Within HSE06@PBE, K3InF6 (#225) is found to have a calculated smallest direct gap of 7.644 eV. Cs2LiBiI6 (#123) was studied in HSE06@PBE, where its calculated smallest direct gap equals 0.870 eV. Within HSE06 hybrid DFT, LiH2OCl (#63) (+1.5% biaxial strain in the (100) plane) is found to have a calculated smallest direct gap of 6.744 eV. LiBaP (#189) (+2.4% biaxial strain in the (0001) plane, other dimensions held) was studied in DFT (PBE), where its calculated smallest direct gap equals 0.798 eV. InAl5Sb6 (#8) was studied in GLLB-SC, where its calculated smallest direct gap equals 1.430 eV. Within vdW-DF2, Lu2TaNbO8 (#3) is found to have a calculated smallest direct gap of 3.623 eV. Sr2OBr2 (#65) was studied in DFT (PBE), where its calculated smallest direct gap equals 3.589 eV. Within DFT (PBEsol), ordered Si0.5Ge0.5O2 (#65) is found to have a calculated smallest direct gap of 2.660 eV. Bi2STe2 (#160) was studied in HSE06@PBE, where its calculated smallest direct gap equals 0.961 eV. When Bi2STe2 (R-3m) is measured, the band gap is 0.22 eV (polycrystal, from the Seebeck coefficient against temperature). ordered Sn0.5Ge0.5O2 (#65) was studied in DFT (PBEsol), where its calculated smallest direct gap equals 0.968 eV. CdZn3S2Se2 (#35) was studied in LAK, where its calculated smallest direct gap equals 2.103 eV. MgZn3O4 (P3m1) (+3% biaxial strain in the (0001) plane) was studied in HSE06@PBE, where its calculated smallest direct gap equals 2.779 eV. Measurements on Mg0.25Zn0.75O (alloy, wurtzite, P63mc) find a band gap of 3.8 eV (film, 300 K, optical absorption). Within r2SCAN meta-GGA, LaYGa2O6 (#123) is found to have a calculated smallest direct gap of 4.070 eV. Within r2SCAN meta-GGA, orthorhombic InS is found to have a calculated smallest direct gap of 1.996 eV. Measurements on it find a smallest direct gap of 2.45 eV (single crystal, 290 K, electroreflectance). As2S2Te (#109) was studied in r²SCAN+rVV10, where its calculated smallest direct gap equals 1.660 eV. CO2 (#20) was studied in PBE0@PBE, where its calculated smallest direct gap equals 10.21 eV. Within DFT-LDA, B4As3Sb (#8) (-1% biaxial strain in the (001) plane) is found to have a calculated smallest direct gap of 1.222 eV. ScTaO4 (#115) was studied in GW (G₀W₀@PBE), where its calculated smallest direct gap equals 4.102 eV. Within PBE0@PBE, GeSi2N4 (P21/m) (-0.5% biaxial strain in the (100) plane) is found to have a calculated smallest direct gap of 5.973 eV. Within GW (G₀W₀@PBE), half-Heusler ZrNiSn (F-43m) (-1% biaxial strain in the (001) plane) is found to have a calculated smallest direct gap of 1.576 eV. In experiments on unstrained ZrNiSn (half-Heusler, F-43m), the smallest direct gap is 1.0 eV (single crystal, optical reflectivity with Kramers-Kronig analysis). 15R-ZnS (at 3 GPa) was studied in DFT (PBEsol), where its calculated smallest direct gap equals 2.264 eV. Experiment gives ZnS (β, F-43m) at ambient pressure a band gap of 3.6 eV (0 K). A sheet of WS2 (+1% biaxial strain in its plane) was studied in PW91, where its calculated smallest direct gap equals 1.687 eV. Within PBE+D3(BJ), In7P6As (#160) (+0.8% biaxial strain in the (0001) plane) is found to have a calculated smallest direct gap of 0.310 eV. TlSe-type InTe was studied in LAK, where its calculated smallest direct gap equals 0.386 eV. In experiments on it, the band gap is 0.4 eV (tetragonal TlSe-type, 77 K, scanning tunnelling spectroscopy).